Computed values

Crystal & Space group & Case & experiment & Method & Remark & Result \\
\hline
WSn2 & P6222 & - & - & DFT (PBE) & - & volume per atom 19.9 A^3/atom \\
calcium hafnium tin oxide Ca2HfSnO6 & Amm2 & - & - & SevenNet-0 (machine-learned potential) & - & volume per atom 13.9 A^3/atom \\
SrSnSi2 & P4/mmm & at 0.5 GPa & - & DFT (PBE) & doubtful & mean magnitude of the group velocity on the Fermi surface 6.200 10⁵ m/s \\
ordered In0.5Ga1.5O3 & Cm & - & In0.5Ga1.5O3 (alloy, monoclinic beta-Ga2O3 type (dominant), C2/m): band gap 4.55 eV (film) & vdW-DF-C09 & - & calculated smallest direct gap 1.168 eV \\
wurtzite indium nitride & - & -2.4% biaxial strain parallel to (11-20) & unstrained InN (P63mc): a = 3.548, c = 5.703 Å, density 6.88 g/cm³ & DFT (PBEsol) & - & a 3.497 angstrom; unit-cell edge length c 5.579 angstrom; crystal density 7.077 g/cm³; avg. NN distance r_NN 2.140 angstrom; shortest bond length from In to its first coordination sphere 2.140 angstrom; d_max from In to its first coordination shell 2.147 angstrom \\
CrNaP2S7 & C2 & - & - & DFT (PBE) & - & largest local magnetic moment (spin contribution) 2.799 μB \\
RuCoIr2Si8 & P4mm & - & - & MACE-MPA-0 (machine-learned potential) & - & isotropic shear modulus μ (Hill approximation) 21.53 GPa; E_VRH 61.91 GPa; C11 197.8 GPa; C12 127.8 GPa; C13 171.4 GPa; C33 210.0 GPa \\
GeSb2Se4 & I-4m2 & - & - & DFT (PBEsol) & - & volume per atom 25.4 A^3/atom \\
vanadium tin selenide VSnSe4 & P-3m1 & - & - & PBE+D3(BJ) & - & lowest zone-center optical phonon frequency (negative if imaginary) 29.54 1/cm \\
intermetallic NaZn13 & Fm-3c & - & - & DFT (PBEsol) & - & N(E) within ~0.4 eV of E_F 0.158 states/eV per atom \\
wurtzite CdS & P63mc & +2.25% shear strain between [11-20] and [0001] & unstrained CdS (wurtzite, P63mc): electron mass 0.21 m_e (300 K) & DFT-LDA & - & electron band mass 0.11 m₀ \\
zinc oxide & P4/mmm & -1% biaxial strain parallel to (001) & unstrained ZnO (P63mc): volume 11.90 Å³/atom (298 K, diffraction) & DFT-LDA & - & volume per atom 13.1 A^3/atom \\
ordered Mg0.5Zn0.5O & P3m1 & ε_biax = +3% in the (11-20) plane, all other strains zero & Mg0.5Zn0.5O (alloy): band gap 4.5 eV (film, metastable solid solution) & HSE06@PBE & - & calculated band gap 3.31 eV \\
intermetallic CoCu & P-6m2 & - & - & EAM (force field) & - & bulk elastic modulus 141 GPa \\
ordered Zr0.5Ti0.5PtSi2 & Pm & +0.75% biaxial strain parallel to (010) & - & MS2 & - & N(E) within ~0.2 eV of E_F 0.336 states/eV per atom \\
LaAgAu & P-6m2 & - & - & DFT-LDA & doubtful: it includes the strain energy of another functional's geometry & ΔH_f -0.50 eV per atom \\